Simulation summary

[r2SCAN meta-GGA] SrGa3B4O12 (11-20) in #155, terminated by O over 2 O and Ga: work function = 6.16 eV
[r2SCAN meta-GGA] CuPdBa6 (0001) in #163, terminated by Cu over 3 Ba: work function = 2.94 eV
[r2SCAN meta-GGA] RuSnFeO6 (110) in #102, terminated by 3 O over Fe2Sn2Ru2O6: work function = 6.52 eV
[r2SCAN meta-GGA] Zr5C3N2 (10-11) in #166, terminated by N over Zr, C, C, Zr and Zr: work function = 4.79 eV
[r2SCAN meta-GGA] In2Ca2SrGe (100) in #63, terminated by In2Ca2SrGe over In2Ca2SrGe: work function = 3.11 eV
[r2SCAN meta-GGA] GaAuCa (100) in #62, terminated by Ca over Ca: work function = 2.63 eV
[r2SCAN meta-GGA] La8CoRuRh2 in P2/m, (001) surface, ending in 2 La over CoRu: work function = 2.45 eV
[r2SCAN meta-GGA] Cu (copper), (111) slab, terminated by Cu over Cu: work function = 4.87 eV [experiment: work function 4.95 eV (fcc, (111) face)]
[r2SCAN meta-GGA] In5Ba6N (10-11) in #167, terminated by Ba (out of Ba2In) over Ba and N: work function = 2.33 eV
[r2SCAN+rVV10] ThBi2 in P4/nmm, (001) surface, ending in Bi over Th: work function = 4.71 eV
[r2SCAN meta-GGA] Sr2Au4Ge3Si in P-4m2, (100) surface, ending in SrAu2GeSi over SrAu2Ge2: work function = 4.05 eV
[r2SCAN meta-GGA] PdNi8 (100) in #139, terminated by 3 Ni over Ni2Pd: work function = 4.30 eV
[r2SCAN meta-GGA] Co12Y2P7 (0001) in #174, terminated by YCo6P3 over YCo6P4: work function = 4.24 eV
[r2SCAN meta-GGA] L21 GaPd2Sc (100), terminated by ScGa over 2 Pd: work function = 3.44 eV
[r2SCAN meta-GGA] AlZr4C2 (010) in #63, terminated by a half-occupied layer of Zr over Zr: work function = 3.00 eV
[r2SCAN meta-GGA] Pd4Eu3As4 (112) in #47, terminated by As over As and EuPd: work function = 3.81 eV
[r2SCAN meta-GGA] NbZr5C5 (20-1) in #12, terminated by Zr3C2 over Zr: work function = 3.43 eV
[r2SCAN meta-GGA] Zn2IrSc3 (110) in #65, terminated by Sc over Zn, Sc and Ir: work function = 3.36 eV
[r2SCAN meta-GGA] C15 Laves phase Pd2Ba (100), terminated by a half-occupied layer of Pd over Ba: work function = 2.84 eV
[r2SCAN meta-GGA] CoMnY2Si2C (001) in #8, terminated by YSi over Mn: work function = 3.20 eV
[r2SCAN meta-GGA] GaCo4Mn2Si (0001) in #166, terminated by Co over Mn: work function = 4.02 eV
[r2SCAN meta-GGA] AuMgCa4 (110) in #216, terminated by Ca6Mg2Au2 over Mg: work function = 2.79 eV
[r2SCAN meta-GGA] Zn13Rh (110) in #12, terminated by 2 Zn over Zn: work function = 4.35 eV
[r2SCAN+rVV10] SnMgCu2Te4 (103) in #82, terminated by Te over Mg: work function = 4.67 eV
[r2SCAN meta-GGA] AgMnSnS4 in Imma, (011) surface, ending in Ag over 3 S: work function = 6.01 eV
[r2SCAN meta-GGA] GaPdSc (101) in #62, terminated by Ga over Pd: work function = 3.96 eV
[r2SCAN meta-GGA] Nb10Si6C (0001) in #162, terminated by 2 Nb over Nb3Si3: work function = 3.10 eV
[r2SCAN meta-GGA] Sr6FeIr2O12 in C2/m, (110) surface, ending in O over Sr, O, IrO, O, Sr, O, Sr, O and IrO: work function = 3.94 eV
[r2SCAN meta-GGA] Ga3Co (001) in #136, terminated by CoGa over Ga: work function = 4.58 eV
[r2SCAN meta-GGA] AlVZr (101) in #74, terminated by VAl2 over Zr: work function = 4.47 eV
[r2SCAN meta-GGA] Ga2Ir4FeMg (001) in #123, terminated by 2 Ir over FeGa: work function = 4.75 eV
[r2SCAN meta-GGA] Ag2CuPt3 (10-11) in #164, terminated by Ag over Pt and Ag: work function = 4.78 eV